DFT results

[SevenNet-0 (machine-learned potential)] Sc5In2N7 (C2/m): volume = 11.9 Å³ per atom
[DFT (r2SCAN)] Al5BN6 (P3m1), at 10 GPa: volume = 9.3 Å³ per atom
[DFT (r2SCAN)] L12 TaCo3 (Pm-3m), at 1.5 GPa: volume = 11.7 Å³ per atom [lab value: TaCo3 (Pm-3m) at ambient pressure: volume 12.36 Å³/atom (diffraction)]
[DFT (PBE)] ordered PtGe0.5Si0.5 (P4/mmm), at 8 GPa: volume = 14.9 Å³ per atom
[DFT (r2SCAN)] TiNbAl4 (Amm2): volume = 15.8 Å³ per atom
[DFT (PBEsol)] MnCoPtNi (Pmmm): volume = 11.9 Å³ per atom
[GFN1-xTB (tight binding)] CSiGe2 (R3m): volume = 18.2 Å³ per atom
[DFT (PBEsol)] Zr3CN2 (P-3m1): volume = 12.1 Å³ per atom
[DFT (PBE)] Ba2HfS4 (I4/mmm): volume = 27.8 Å³ per atom
[DFT (PBE)] CoNiAl4 (P4/nmm): volume = 15.2 Å³ per atom
[DFT (PBEsol)] MgInAlO4 (R3m), at 1.5 GPa: volume = 11.1 Å³ per atom
[DFT (PBE)] fluorite-type CoSi2 (Fm-3m): volume = 12.8 Å³ per atom [lab value: volume 12.87 Å³/atom (diffraction)]
[PBEsol+D3(BJ)] GaAs, -0.75% biaxial strain in the (110) plane: volume = 21.8 Å³ per atom [lab value: unstrained GaAs (F-43m): volume 22.59 Å³/atom (diffraction)]
[DFT (PBE)] ordered InAl0.5Ga0.5O3 (R3), -1% biaxial strain in the (0001) plane: volume = 10.9 Å³ per atom
[PET-OMAD-S (machine-learned potential)] ordered Mg0.75Hg0.25O (Cmmm), -2.25% biaxial strain in the (100) plane: volume = 10.5 Å³ per atom
[DFT (PBE)] Pt5NiSn5 (P21/m): volume = 19.9 Å³ per atom
[MACE-MPA-0 (machine-learned potential)] AgZn (R-3m): volume = 16.4 Å³ per atom [lab value: AgZn (Pm-3m): volume 15.72 Å³/atom (diffraction)]
[PET-OMat-S+D3(BJ) (machine-learned potential)] vacancy-ordered double perovskite Cs2TiCl6: volume = 30.0 Å³ per atom [lab value: volume 29.64 Å³/atom (diffraction)]
[rev-vdW-DF2] SbBN2 (P-6m2): volume = 13.8 Å³ per atom
[DFT (PBEsol)] CaZn3S4 (P3m1): volume = 21.5 Å³ per atom
[optB88-vdW] TaSn2Se6 (P-3m1), +3% biaxial strain in the (0001) plane: volume = 26.9 Å³ per atom
[DFT (PBE)] Cr3FeSi4 (R3): volume = 11.9 Å³ per atom
[rev-vdW-DF2] AlB3N2As2 (Pmm2): volume = 13.6 Å³ per atom
[SevenNet-l3i5 (machine-learned potential)] GeSiCSn (Pmn21), -1.5% uniaxial strain along [100]: volume = 17.2 Å³ per atom
[SevenNet-l3i5 (machine-learned potential)] ordered Sc0.75In0.25N (C2/c): volume = 11.9 Å³ per atom
[rev-vdW-DF2] Pb2Si3C3Sn2 (P3m1): volume = 18.8 Å³ per atom
[MACE-MPA-0+D3(BJ) (machine-learned potential)] ordered Ba0.5Sr0.5TiO3 (Pmm2): volume = 12.5 Å³ per atom
[rev-vdW-DF2] ordered W0.5Mo0.5S0.5Te1.5 (P3m1), -2% biaxial strain in the (0001) plane: volume = 22.6 Å³ per atom
[RPBE] TaNbO5 (Pm), at 12 GPa: volume = 12.5 Å³ per atom
[DFT (r2SCAN)] K2SbNbO6 (Pmm2): volume = 12.7 Å³ per atom
[DFT (PBEsol)] ordered Ta0.25Nb0.75As0.5P0.5 (Pmm2), -3.6% biaxial strain in the (001) plane: volume = 15.8 Å³ per atom
[PET-OMAD-S (machine-learned potential)] ordered Sc0.5Ga0.5N (P-3m1): volume = 10.3 Å³ per atom